Simulation summary

tetragonal Pt5AlGe (P4/mmm) was studied in HSE06 hybrid DFT, where its ΔHf equals -0.73 eV atom⁻¹.
trigonal LiNbO3 ([0001]–[1-100] shear strain: +2.4%) was studied in PBEsol+DMFT, where its largest long-lived d-shell local moment in the paramagnetic state equals 0.042 μB and its largest unscreened (instantaneous) d-shell local moment equals 1.359 μB.
rhombohedral Ir2CoAl4 (R-3m) was studied in MACE-MPA-0 (machine-learned potential), where its minimum optical phonon frequency ω_min at the Γ point (imaginary modes negative) equals 82.43 cm⁻¹.
rhombohedral Ga7P2N2Sb3 (R3m) was studied in r2SCAN meta-GGA, where its volume per atom equals 21.0 Å³/atom.
Within PET-OMat-S (machine-learned potential), V3Cr (P4/mmm) is found to have an elastic tensor component C44 of 3.66 GPa and a ν (Hill average) of 0.453.
cubic RbLiSO4 (F-43m) was studied in DFT (PBEsol), where its me* equals 0.60 m0.
MgCdSe2 (P4/mmm) was studied in HSE06 hybrid DFT, where its minimum optical phonon frequency ω_min at the Γ point (imaginary modes negative) equals 53.76 cm⁻¹.
Within r2SCAN+D3(BJ)-ATM, monoclinic HfVI6 (C2/m) is found to have a total magnetic moment per atom of 0.00 μB/atom.
orthorhombic CdHg4Se3Te2 (Imm2) was studied in SOGGA, where its minimum optical phonon frequency ω_min at the Γ point (imaginary modes negative) equals 15.81 cm⁻¹.
Within HSE06 hybrid DFT, monoclinic Sn2Si3 (C2/m) (remark: doubtful: it includes the strain energy of another functional's geometry) is found to have a ΔHf of 0.12 eV atom⁻¹.
Within PBEsol on HSE06 bands + SOC, trigonal MgCdZnO3 (P3m1) is found to have a direction-averaged μe at 300 K of 195.7 cm² V⁻¹ s⁻¹, a basal-plane electron mobility at 300 K of 177.1 cm² V⁻¹ s⁻¹, an electron mobility along the c axis at 300 K of 233.0 cm² V⁻¹ s⁻¹, an electron mobility parallel to the applied stress at 300 K of 177.1 cm² V⁻¹ s⁻¹ and a mean transverse electron mobility (⊥ to the loading axis, 300 K) of 205.1 cm² V⁻¹ s⁻¹.
Within DFT (PBEsol), tetragonal HfTa2N (P4/nmm) (external pressure of 4 GPa) (remark: without LO-TO splitting) is found to have a highest phonon wavenumber at q = 0 (without LO–TO splitting) of 591 cm⁻¹.
Within DFT (PBEsol), orthorhombic NbMo2Al (Ama2) (remark: without LO-TO splitting) is found to have a highest phonon wavenumber at q = 0 (without LO–TO splitting) of 338 cm⁻¹.
Measurements on MgSiO3 (perovskite, Pnma) find a bulk modulus of 245 GPa (single crystal, 295 K, aggregate value from single-crystal moduli, Brillouin scattering). monoclinic MgSiO3 (P21/m) was studied in rVV10, where its bulk modulus equals 73 GPa.
rhombohedral CsYIn2Br6 (R3) was studied in HSE06 hybrid DFT, where its Debye characteristic temperature from elastic data equals 71.28 K.
hexagonal ScTi5 (P-62m) was studied in r2SCAN meta-GGA, where its minimum optical phonon frequency ω_min at the Γ point (imaginary modes negative) equals 152.6 cm⁻¹.
Within rev-vdW-DF2, tetragonal Sc2HfAlC (P4/mmm) is found to have a N(E) within ~0.2 eV of EF of 0.393 states/eV per atom.
Li5CuO4 (C2/m) (-1.5% biaxial strain in the (100) plane) was studied in HSE06 hybrid DFT, where its volume per atom equals 9.2 Å³/atom.
Within rMS-RPBEl, monoclinic Li2YBiTe4 (P2/m) (remark: doubtful) is found to have a me* of 0.26 m0.
LaYPd4Al2 (P-6m2) was studied in HSE06 hybrid DFT (remark: doubtful: it includes the strain energy of another functional's geometry), where its ΔHf equals -1.06 eV atom⁻¹.
tetragonal W2RhCo (I4/mmm) was studied in DFT (PBEsol), where its bulk modulus equals 312 GPa.
Measurements on unstrained FePt3 (Pm-3m) find a volume of 14.42 Å³/atom (diffraction). isoferroplatinum (FePt3) (+3% axial strain in the [110] direction) was studied in MACE-MPA-0 (machine-learned potential) (remark: not the ground state), where its volume per atom equals 15.1 Å³/atom.
Within HSE06+BSE, hexagonal SrHOBr (P63mc) is found to have an index of refraction at 589 nm (excitons included) of 1.896.
Within GAM, Mn3Co (Pm-3m) (remark: doubtful; without LO-TO splitting) is found to have a highest phonon wavenumber at q = 0 (without LO–TO splitting) of 259 cm⁻¹.